First-principles data

Formula, Space group, System, Method, Remark, Result, experiment
Cl3 P1 Sc2, "P4/mmm, tetragonal", -, PW91, -, volume per atom 23 Å³ per atom, -
ordered In₀.₅Al₀.₅N, "P3m1, trigonal", "ε_[0001] = -1.5%, uniaxial", WC, -, computed bandgap 1.0 eV, "In0.5Al0.5N (alloy, wurtzite, P63mc): optical gap = 2.56 eV (film, sputtered on sapphire, degenerate n-type 10^20-10^21 cm-3, Burstein-Moss shifted)"
Bi3 K6 Ni1 Sb2, "Pmmn, orthorhombic", -, DFT-PBE, -, net spin moment 0.0 μB per atom, -
Cd3 Se4 Sn1, "Cmmm, orthorhombic", -, PET-OMat-S (machine-learned potential), -, E_form -0.5 eV per atom, -
Ge1 Hf1 O4, "Cmmm, orthorhombic", -, GW (G0W0 from PBE), -, "computed direct gap Eg,dir 3.061 eV", -
2H-SiC, P63mc, -, DFT-HSE06, -, "computed direct gap Eg,dir 5.121 eV", "SiC (3C, F-43m): smallest direct gap = 6.0 eV (298 K)"
Al2 Si2 Sr1, "P-3m1, trigonal", P = 3 GPa, DFT-r2SCAN, -, ΔV/V0 -4.226 %, -
Fe1 La2 Na1 O6, "R-3, rhombohedral", ε_biax = +2% in the (11-20) plane, DFT-PBEsol, -, cell length c 13.28 Å; ρ 6.064 g/cm^3; nearest-neighbor distance averaged over all atoms 1.989 Å; minimum distance from Na to its nearest neighbors 2.192 Å; distance from Na to its farthest first-shell neighbor 2.285 Å; out-of-plane strain ε⊥ for the (11-20) orientation -1.528 %, -
As2 In4 P1 Sb1, "Pmm2, orthorhombic", -, DFT-PBE, -, bulk modulus 47 GPa, -
Cu5 Ni1 Sn2, "Pmm2, orthorhombic", "ε_[001] = +1.2%, uniaxial", PET-OMat-S (machine-learned potential), -, volume per atom 14 Å³ per atom, -
CuO, P42/mmc, -, DFT (LDA), -, volume per atom 10 Å³ per atom, CuO (C2/c): volume = 10.13 Å³/atom (diffraction)
hcp Hf, -, ε_biax = -1.5% in the (10-10) plane, DFT-PBE, -, density of states N(E) averaged over approximately EF ± 0.2 eV 0.775 states/eV per atom; mean Fermi velocity ⟨vF⟩ 4.004 10⁵ m/s; E_strain 6.664 meV atom⁻¹; ⟨σ∥⟩ (tension positive) -3.285 GPa, -
Au3 O2 Rb1, "P-3m1, trigonal", -, MACE-MPA-0 (machine-learned potential), -, volume per atom 28 Å³ per atom, -
GdInGa2O6, Cm, -, MACE-MPA-0 (machine-learned potential), -, E_form -2.2 eV per atom, -
Bi1 Cl1 Fe2, -, isolated sheet, DFT-PBEsol, doubtful, density of states N(E) averaged over approximately EF ± 0.2 eV 0.468 states/eV per atom; spin polarization around the Fermi energy 16.68 %, -
FeO, P42/mmc, on the lattice of CuO, DFT-r2SCAN, -, density of states N(E) averaged over approximately EF ± 0.2 eV 0.340 states/eV per atom; mean Fermi velocity ⟨vF⟩ 2.472 10⁵ m/s; spin polarization around the Fermi energy -89.66 %; maximum local spin moment 3.680 μ_B, "FeO (Fm-3m): ordered moment = 4.03 μB (for Fe, for the composition Fe₀.₉₉O, at 8 K, by neutron diffraction, on a powder)"
Al1 B2 N4 Sc1, "P3m1, trigonal", in the GaAlB₂N₄ lattice, DFT-r2SCAN, -, computed bandgap 2.3 eV, -
Mo2 Nb1 S8 W1, "Pmm2, orthorhombic", "ε_[100] = +2.4%, uniaxial", rev-vdW-DF2, -, lattice parameter a 3.288 Å; b 12.13 Å; cell length c 5.532 Å; ρ 5.456 g/cm^3; nearest-neighbor distance averaged over all atoms 2.418 Å; minimum distance from Nb to its nearest neighbors 2.451 Å, -
Hf1 La1 N1 O2, "Pmma, orthorhombic", -, PW91, -, computed bandgap 1.3 eV, Hf1 La1 N1 O2 (Pnma): band gap = 3.35 eV
Cu2 O2 Pb1, "C2/c, monoclinic", ε_biax = -0.75% in the (001) plane, DFT-PBE, -, computed bandgap 0.7 eV, "unstrained Cu2 O2 Pb1 (C2/c): band gap = 1.7 eV (powder, optical measurement)"
Hf1 O8 Ti1 V2, "Imm2, orthorhombic", "ε_biax = +1.6% in the (001) plane, all other strains zero", DFT (LDA), -, density of states N(E) averaged over approximately EF ± 0.4 eV 0.374 states/eV per atom; spin polarization around the Fermi energy 70.16 %; maximum local spin moment 0.765 μ_B; E_strain 7.837 meV atom⁻¹; ⟨σ∥⟩ (tension positive) 7.823 GPa, -
Lu2YSc3O9, P3m1, -3% biaxial strain in the (0001) plane, AM05, -, mh* (harmonic average over directions) 0.916 m_e, -
TiWAl4, Amm2, -, DFT-PBEsol, -, distance from Ti to its farthest first-shell neighbor 2.895 Å, -
Ba2 Cr4 La2 O11, "Cmmm, orthorhombic", -, PBE+U, -, E_form -2.9 eV per atom, -
Al3 Ga5 S2 Se6, "P3m1, trigonal", ε_biax = -1% in the (0001) plane, DFT (LDA), -, mh* (harmonic average over directions) 0.329 m_e, -
Al1 As1 In2 P2, "P3m1, trigonal", -, GFN1-xTB (tight binding), -, shear modulus (VRH average) 21.62 GPa; Young's modulus E in the Hill approximation 58.15 GPa; c11 96.34 GPa; c12 48.10 GPa; c13 41.73 GPa; c33 107.2 GPa, -
B2 C1 Ge1 Pb1, "Ima2, orthorhombic", P = 6 GPa, DFT-PBE, doubtful, density of states N(E) averaged over approximately EF ± 0.2 eV 0.157 states/eV per atom, -
ordered Hf₀.₅Ti₀.₅O₃, -, isolated sheet, DFT-PBE, doubtful: it includes the strain energy of another functional's geometry, E_form -2.2 eV per atom, -
B1 Co1 Hf1, "Pmma, orthorhombic", -, DFT-PBE, -, net spin moment 0.0 μB per atom, -
Fe1 Ni1 Pt1, "P3m1, trigonal", ε_biax = +1% in the (0001) plane, DFT (LDA), -, density of states N(E) averaged over approximately EF ± 0.2 eV 0.888 states/eV per atom; mean Fermi velocity ⟨vF⟩ 3.899 10⁵ m/s; spin polarization around the Fermi energy -56.49 %; maximum local spin moment 2.771 μ_B; E_strain 3.784 meV atom⁻¹; ⟨σ∥⟩ (tension positive) 4.846 GPa, -
P1 Ta1, "P-6m2, hexagonal", -, DFT-PBE, without LO-TO splitting, ω_max(Γ) 360 1/cm, "P1 Ta1 (non-centrosymmetric body-centred tetragonal (NbAs type), I41md): highest zone-centre phonon = 410.9 cm⁻¹ (single crystal, 300 K, polarized micro-Raman)"
MgO, Pm-3n, -, DFT (LDA), -, volume per atom 14 Å³ per atom, "MgO (Fm-3m): volume = 9.35 Å³/atom (300 K, diffraction)"